{"compound": "orthorhombic Hf2Nb3", "space_group": "#69", "system": "(010) surface plane, 4.9 Å slab", "method": "PBE", "average nearest-neighbour interatomic distance [angstrom]": 2.765, "distance between the top and bottom atomic planes of the slab [angstrom]": 2.418, "min. internuclear distance [angstrom]": 2.560}
{"compound": "monoclinic AlGaO3", "space_group": "C2/m", "method": "PBE", "calculated band gap E_g [eV]": 3.25, "experiment": "AlGaO3 (alloy, R-3c): band gap 6.45 eV (film, XPS energy-loss onset)"}